Q: What does DFT (PBE) give for Mg5Zn2O7 in C2/m?
A: The a is 13.16 angstrom, the cell length b is 3.024 angstrom, the lattice constant c is 7.404 angstrom, the density is 4.428 g/cc, the average distance from each atom to its closest neighbor is 2.125 angstrom and the lattice parameter β (conventional cell) is 112.0 °.

Task: estimate the DFT (PBEsol) result for 24R-SiC in R3m.
Answer: a 3.081 angstrom, lattice constant c 60.45 angstrom, density 3.216 g/cc, average distance from each atom to its closest neighbor 1.887 angstrom and d_min(Si–any atom) 1.886 angstrom
In experiments on it, a = 3.08, c = 68 Å (27R). In experiments on SiC (2H wurtzite, P63mc), the density is 3.2 g/cm³ (single crystal, X-ray density, X-ray diffraction).

Task: estimate the DFT (PBE) result for TaNbO₅ in Pmn2₁ (+2.4% biaxial strain parallel to (001)).
Answer: a 3.953 angstrom, cell length b 4.045 angstrom, lattice constant c 12.81 angstrom, density 5.736 g/cc, average distance from each atom to its closest neighbor 1.883 angstrom and shortest bond length from Ta to its first coordination sphere 1.828 angstrom

Q: What does DFT (PBE) give for Co₂GaAl in P4/mmm?
A: The a is 2.876 angstrom, the lattice constant c is 5.741 angstrom, the density is 7.505 g/cc, the average distance from each atom to its closest neighbor is 2.487 angstrom, the shortest bond length from Co to its first coordination sphere is 2.485 angstrom and the maximum first-shell Co–neighbour separation r_max is 2.493 angstrom.

Task: estimate the PBE+D3(BJ) result for InGaS₂ in R3m.
Answer: a 3.723 angstrom, lattice constant c 23.63 angstrom, density 4.367 g/cc, average distance from each atom to its closest neighbor 2.441 angstrom, shortest bond length from Ga to its first coordination sphere 2.382 angstrom and maximum first-shell Ga–neighbour separation r_max 2.625 angstrom

Q: What does DFT (PBEsol) give for NiPdSi2 in P21?
A: The a is 4.477 angstrom, the cell length b is 4.860 angstrom, the lattice constant c is 4.642 angstrom, the density is 7.281 g/cc, the average distance from each atom to its closest neighbor is 2.399 angstrom and the lattice parameter β (conventional cell) is 92.44 °.

Q: What does r²SCAN+D3(BJ) give for W₄Se₃Te₅ in Pm?
A: The a is 6.128 angstrom, the cell length b is 3.425 angstrom, the lattice constant c is 13.79 angstrom, the density is 9.238 g/cc, the average distance from each atom to its closest neighbor is 2.652 angstrom and the lattice parameter β (conventional cell) is 91.08 °.

Task: estimate the DFT (PBEsol) result for Sc₂V₂PtCu in P4/mmm (under 12 GPa).
Answer: a 2.984 angstrom, lattice constant c 9.928 angstrom, density 8.459 g/cc, average distance from each atom to its closest neighbor 2.646 angstrom, shortest bond length from Cu to its first coordination sphere 2.699 angstrom and maximum first-shell Cu–neighbour separation r_max 2.984 angstrom

Q: What does DFT (LDA) give for TiF in P4₂/mmc (under 10 GPa)?
A: The a is 3.354 angstrom, the lattice constant c is 4.288 angstrom, the density is 4.603 g/cc, the average distance from each atom to its closest neighbor is 1.990 angstrom and the average nearest-neighbor distance at the 4-coordinate F site is 1.990 angstrom.

Q: What does DFT (PBEsol) give for LiTi₈O₁₃ in R3̄ (under 4 GPa)?
A: The a is 7.609 angstrom, the lattice constant c is 13.81 angstrom, the density is 4.303 g/cc, the average distance from each atom to its closest neighbor is 1.962 angstrom, the shortest bond length from Li to its first coordination sphere is 2.724 angstrom and the maximum first-shell Li–neighbour separation r_max is 3.428 angstrom.

Q: What does DFT (PBE) give for Sr₂CaTi₂O₇ in I4mm?
A: The a is 3.921 angstrom, the lattice constant c is 20.15 angstrom, the density is 4.535 g/cc and the average distance from each atom to its closest neighbor is 2.096 angstrom.

Task: estimate the DFT (LDA) result for B₂NP in R3m (-0.8% biaxial strain parallel to (0001)).
Answer: a 2.853 angstrom, lattice constant c 14.37 angstrom, density 3.276 g/cc, average distance from each atom to its closest neighbor 1.668 angstrom, shortest bond length from B to its first coordination sphere 1.563 angstrom and maximum first-shell B–neighbour separation r_max 1.953 angstrom

Q: What does rev-vdW-DF2 give for Cd₄SSeTe₂ in Pm?
A: The a is 4.209 angstrom, the cell length b is 4.185 angstrom, the lattice constant c is 11.56 angstrom, the density is 6.653 g/cc, the average distance from each atom to its closest neighbor is 2.762 angstrom and the lattice parameter β (conventional cell) is 90.02 °.

Task: estimate the DFT (PBE) result for ScAlN₂ in P3m1 (-1.5% biaxial strain parallel to (0001)).
Answer: a 3.291 angstrom, lattice constant c 5.287 angstrom, density 3.348 g/cc, average distance from each atom to its closest neighbor 1.947 angstrom, shortest bond length from Al to its first coordination sphere 1.895 angstrom and maximum first-shell Al–neighbour separation r_max 1.974 angstrom

Task: estimate the DFT (r2SCAN) result for In₅GaN₆ in P3m1 (-1% [112̄0] uniaxial strain).
Answer: a 3.492 angstrom, lattice constant c 17.03 angstrom, density 6.768 g/cc, average distance from each atom to its closest neighbor 2.102 angstrom, shortest bond length from In to its first coordination sphere 2.136 angstrom and maximum first-shell In–neighbour separation r_max 2.186 angstrom

Q: What does PBE+U give for Na₂MnNiO₃ in P2₁2₁2₁?
A: The a is 6.306 angstrom, the cell length b is 6.324 angstrom and the lattice constant c is 9.518 angstrom.

Task: estimate the DFT (PBEsol) result for SnGeSc2Sb2S8 in C222 (+3% biaxial strain in the (001) plane).
Answer: a 7.817 angstrom, cell length b 11.03 angstrom, lattice constant c 7.423 angstrom, density 4.055 g/cc, average distance from each atom to its closest neighbor 2.604 angstrom and shortest bond length from Ge to its first coordination sphere 2.607 angstrom

Task: estimate the PBE+D3(BJ) result for W₂SnS₆ in P3m1.
Answer: a 3.293 angstrom, lattice constant c 18.00 angstrom, density 6.667 g/cc and average distance from each atom to its closest neighbor 2.466 angstrom

Q: What does DFT (PBE) give for Mo₅MnRu₁₀B₄ in P4/m?
A: The a is 9.386 angstrom and the lattice constant c is 2.900 angstrom.

Q: What does DFT (r2SCAN) give for Sr3HfTiO7 in I4mm (+1.2% biaxial strain in the (001) plane)?
A: The a is 4.066 angstrom, the lattice constant c is 20.43 angstrom, the density is 5.910 g/cc, the average distance from each atom to its closest neighbor is 2.138 angstrom, the shortest bond length from Sr to its first coordination sphere is 2.432 angstrom and the maximum first-shell Sr–neighbour separation r_max is 2.910 angstrom.

Task: estimate the DFT (r2SCAN) result for Au2SiP2 in Cmcm.
Answer: a 3.161 angstrom, cell length b 11.24 angstrom, lattice constant c 11.11 angstrom, density 8.150 g/cc, average distance from each atom to its closest neighbor 2.292 angstrom and shortest bond length from P to its first coordination sphere 2.156 angstrom

Q: What does DFT (PBEsol) give for PtPdSe₄ in P2₁/c (-1% biaxial strain parallel to (010))?
A: The a is 5.674 angstrom, the cell length b is 5.878 angstrom, the lattice constant c is 7.730 angstrom, the density is 7.954 g/cc, the average distance from each atom to its closest neighbor is 2.420 angstrom and the shortest bond length from Pd to its first coordination sphere is 2.437 angstrom.

Task: estimate the PBE+U result for VSeO₄ in P2₁/c.
Answer: a 3.932 angstrom, cell length b 10.02 angstrom, lattice constant c 8.207 angstrom and lattice parameter β (conventional cell) 98.50 °
When it is measured, a = 4.017, b = 9.788, c = 8.001 Å (on the paper's own axes).

Q: What does DFT (PBEsol) give for wurtzite AlAs (-2.4% [112̄0] uniaxial strain)?
A: The a is 4.009 angstrom, the lattice constant c is 6.613 angstrom, the density is 3.738 g/cc, the average distance from each atom to its closest neighbor is 2.441 angstrom, the shortest bond length from As to its first coordination sphere is 2.441 angstrom and the maximum first-shell As–neighbour separation r_max is 2.464 angstrom.
Experimentally, unstrained AlAs (zincblende, F-43m) has a density of 3.717 g/cm³ (300 K).

Task: estimate the rev-vdW-DF2 result for AlB₂P₃ in Cmcm (under 3 GPa).
Answer: a 3.361 angstrom, cell length b 18.25 angstrom, lattice constant c 6.377 angstrom, density 2.404 g/cc, average distance from each atom to its closest neighbor 1.908 angstrom and shortest bond length from B to its first coordination sphere 1.837 angstrom

Task: estimate the DFT (PBEsol) result for a sheet of Al2BN3.
Answer: a 5.046 angstrom, average distance from each atom to its closest neighbor 1.578 angstrom, distance between the outermost atomic planes 0.000 angstrom, shortest bond length from B to its first coordination sphere 1.467 angstrom and maximum first-shell B–neighbour separation r_max 1.467 angstrom

Q: What does r²SCAN+D3(BJ) give for Hf₂ZrS₂Se₄ in Cm?
A: The a is 13.79 angstrom, the cell length b is 3.719 angstrom, the lattice constant c is 8.859 angstrom, the density is 6.285 g/cc, the average distance from each atom to its closest neighbor is 2.594 angstrom and the lattice parameter β (conventional cell) is 105.6 °.

Task: estimate the DFT (PBEsol) result for CdMnTe₂ in Cm (-0.75% biaxial strain parallel to (001)).
Answer: a 7.642 angstrom, cell length b 4.479 angstrom, lattice constant c 7.782 angstrom, density 5.575 g/cc, average distance from each atom to its closest neighbor 2.697 angstrom and shortest bond length from Cd to its first coordination sphere 2.784 angstrom

Q: What does DFT (PBEsol) give for GeSi₅C₅Sn in Cm?
A: The a is 12.29 angstrom, the cell length b is 3.232 angstrom, the lattice constant c is 7.949 angstrom, the density is 4.279 g/cc, the average distance from each atom to its closest neighbor is 1.956 angstrom and the lattice parameter β (conventional cell) is 105.7 °.

Task: estimate the DFT (PBE) result for cubic SrF₂ in Fm3̄m.
Answer: a 5.857 angstrom, density 4.153 g/cc and average distance from each atom to its closest neighbor 2.536 angstrom
In experiments on it, a = 5.8 Å (cubic, 300 K) and the density is 4.24 g/cm³ (fluorite).

Task: estimate the DFT (PBEsol) result for Hg2SSe in Pmc21.
Answer: a 4.250 angstrom, cell length b 7.373 angstrom, lattice constant c 6.953 angstrom, density 7.807 g/cc and average distance from each atom to its closest neighbor 2.580 angstrom

Task: estimate the rVV10 result for WMoO₆ in P2₁/m (+1% biaxial strain parallel to (001)).
Answer: a 3.913 angstrom, cell length b 3.782 angstrom, lattice constant c 13.99 angstrom, density 6.025 g/cc, average distance from each atom to its closest neighbor 1.793 angstrom and shortest bond length from Mo to its first coordination sphere 1.692 angstrom